With PBEsol, we obtain for Cd3STe2 in Imm2 (-3% biaxial strain in the (001) plane) a theoretical E_g of 0.4 eV. With HSE06+D3, we obtain for Ga3In5Te4Se4 in P3m1 (at 6 GPa) a theoretical E_g of 0.8 eV. Calculations on YGe3O6H3 in R3m with B3LYP yield a theoretical E_g of 3.7 eV. Calculations on BS in Fmm2 with rev-vdW-DF2 yield a theoretical E_g of 1.9 eV. In experiments on BS (rhombohedral layered r-BS, R-3m), the band gap is 3.1 eV (powder, 300 K, UV-visible absorption spectroscopy). With HSE06, we obtain for α-cristobalite germanium dioxide (+2.4% shear strain between [100] and [001]) a theoretical E_g of 5.5 eV. Experimentally, unstrained GeO2 (rutile, P42/mnm) has an optical gap of 5.35 eV (direct-allowed transition). With PBEsol, we obtain for Sc3InO in Pm-3m (+0.5% uniaxial strain along [111]) a theoretical E_g of 0.0 eV. With HSEsol, we obtain for Ca2LiNaCl6 in R3 a theoretical E_g of 6.8 eV. Calculations on MgCd3S2Te2 in R3m with PBEsol (remark: doubtful: the gap is so narrow that the bands may be crossed or inverted) yield a theoretical E_g of 0.1 eV. With PBEsol, we obtain for HgMg2S2Te in Imm2 (on the lattice of Cd2HgS2Te) a theoretical E_g of 0.7 eV. Calculations on perfluoropentacene in C2/m with SCAN+rVV10 yield a theoretical E_g of 2.4 eV. As measured, C22F14 (P21/c) has an optical gap of 1.78 eV (film, spectroscopic ellipsometry). Calculations on LaPtPb2Si in I4mm (-1.2% uniaxial strain along [110]) with HSE12 yield a theoretical E_g of 0.0 eV. Calculations on MgZnHg2SeTe3 in Aem2 with SCAN0 yield a theoretical E_g of 1.7 eV. With HSE06, we obtain for Bi4Sr4K2RbCs in I4mm (+1.6% biaxial strain in the (001) plane, other dimensions held) a theoretical E_g of 1.0 eV. With HSE06, we obtain for SnRhTe in P2_1/c a theoretical E_g of 0.5 eV. With HSE12, we obtain for indium bismuthide in P4/nmm (+1.6% biaxial strain in the (110) plane) a theoretical E_g of 0.0 eV. Calculations on CuAu in Pm-3m (-2.4% biaxial strain in the (001) plane) with PBEsol yield a theoretical E_g of 0.0 eV. Calculations on Ga2TeS in P3m1 (P3m1 order with 33% unlike pairs) with LDA yield a theoretical E_g of 0.0 eV. With HSE06, we obtain for NbTa3O6 in P-1 (+1.2% uniaxial strain along [100]) a theoretical E_g of 0.9 eV. With rVV10, we obtain for tantalum pentoxide in P-1 (on the lattice of V2O5) a theoretical E_g of 3.1 eV. Experimentally, unstrained Ta2O5 (phase not stated) has a band gap of 4.0 eV (approximate). Calculations on Al6CuNiPt2 in P3m1 with PBEsol yield a theoretical E_g of 0.0 eV. Calculations on scheelite-type calcium molybdate in I4_1/a (+4.5% shear strain between [110] and [001]) with ωB97X yield a theoretical E_g of 10.2 eV. Measurements on unstrained CaMoO4 (tetragonal scheelite, I41/a) find a band gap of 3.79 eV (powder, UV-vis diffuse reflectance). Calculations on ZnCuCoSr in R3m with LDA yield a theoretical E_g of 0.0 eV. With HSE06, we obtain for TlBiF6 in Fm-3m (+1.2% uniaxial strain along [001]) a theoretical E_g of 3.4 eV. With mBEEF, we obtain for TiPdSi in P-62m a theoretical E_g of 0.0 eV.